Simulation summary

r2SCAN gives FeCoSn4 (I422, No. 97) a maximum local moment m_max of 2.54 μ_B, a net magnetization of 0.00 T, a magnitude of the spin polarization at the Fermi level of 0.00 % and an energy by which FM order is favored over the best competing order of -7 meV per magnetic atom. r2SCAN+U predicts that MgV4O10 (P-1, No. 2) (remark: the magnetic order is undecided) has a maximum local moment m_max of 0.74 μ_B, a net magnetization of 0.13 T and an energy by which FM order is favored over the best competing order of 0.0 meV per magnetic atom. r2SCAN gives HfMn6GaGe5 (P6mm, No. 183) a maximum local moment m_max of 2.46 μ_B, a net magnetization of 0.00 T, a magnitude of the spin polarization at the Fermi level of 0.00 % and an energy by which FM order is favored over the best competing order of -18 meV per magnetic atom. r2SCAN predicts that Ni3Ir2 (I4/mmm, No. 139) has a maximum local moment m_max of 0.70 μ_B, a net magnetization of 0.26 T and a magnitude of the spin polarization at the Fermi level of 31 %. r2SCAN gives Ce4Sn3O4 (Amm2) a maximum local moment m_max of 0.86 μ_B, a net magnetization of 0.00 T, a magnitude of the spin polarization at the Fermi level of 0.00 % and an energy by which FM order is favored over the best competing order of -5 meV per magnetic atom. In experiments on FeS (P-62c), the ordered moment is 3.21 μB (for Fe). r2SCAN+rVV10 predicts that mackinawite (FeS) has a maximum local moment m_max of 2.93 μ_B, a net magnetization of 0.00 T and an energy by which FM order is favored over the best competing order of -369 meV per magnetic atom. r2SCAN predicts that TiV2N3 (Immm, No. 71) has a maximum local moment m_max of 1.30 μ_B, a net magnetization of 0.00 T, a magnitude of the spin polarization at the Fermi level of 0.00 % and an energy by which FM order is favored over the best competing order of -185 meV per magnetic atom. Experimentally, CaMnO3 (Pnma) has an ordered moment of 2.7 μB (perovskite, for Mn, 97% of Mn as Mn4+). r2SCAN+U+rVV10 predicts that CaMnO3 (Pnma) has a maximum local moment m_max of 2.53 μ_B, a net magnetization of 0.00 T and an energy by which FM order is favored over the best competing order of -22 meV per magnetic atom.